Calculated properties

SnGe4STe4 [Cm], Sb substituting for Te (site 2 of 4), 1 in 12
functional: rev-vdW-DF2
calculated widest gap near the Fermi level: 0.534 eV
calculated gap between filled and empty levels: 0.000 eV

L10 NiPt, (110) face, 5.7 Å slab
functional: WC
remark: doubtful: it includes the strain energy of another functional's geometry
surface energy: 2.60 J/m²

In5GaSb6 [Pm], Sn substituting for In (site 5 of 5), 10% Sn
functional: DFT (PBEsol)
calculated gap between filled and empty levels: 0.000 eV

trigonal HfPt$_{3}$Se$_{4}$Te$_{4}$ [No. 156], atomically thin sheet, layer count 2
functional: rev-vdW-DF2
remark: doubtful
work function: 5.50 eV

tetragonal NiPb$_{3}$P$_{4}$ [No. 121], (100) face, 14.8 Å slab
functional: DFT (PBE)
mean distance to the nearest neighbour: 2.386 Å
distance between the film's outermost nuclei: 13.26 Å
shortest distance between two atoms: 2.137 Å

W2Ag [P-3m1], (11-20) surface, 6.9 Å film
functional: DFT (r2SCAN)
remark: doubtful: it includes the strain energy of another functional's geometry
surface energy: 2.43 J/m²

NbSn2 [Fddd], (010) surface, 7.4 Å film
functional: DFT-LDA
remark: doubtful: it includes the strain energy of another functional's geometry
surface energy: 1.46 J/m²

LiBeAs, (100) film, about 9 Å thick (on the ordered crystal's own axes), with Ag for the outermost Li
functional: DFT (PBE)
electron affinity: 4.00 eV

FeSi-type ruthenium monosilicide [No. 198], (001) face, 11.8 Å slab
functional: DFT (r2SCAN)
work function: 4.62 eV

AlAs, (10-10) film, about 14 Å thick, with Sb for the outermost As
functional: LAK
electron affinity: 3.48 eV

PtTe2 [P-3m1], (10-10) surface, 3.5 Å film
functional: AM05
calculated band gap: 0.50 eV
measured: PtTe2 (layered 1T, P-3m1): band gap 0.5 eV (monolayer, scanning tunneling spectroscopy)

triclinic Sc$_{3}$InGa$_{4}$N$_{8}$ [No. 1]
functional: DFT (PBE)
electron effective mass: 0.25 electron masses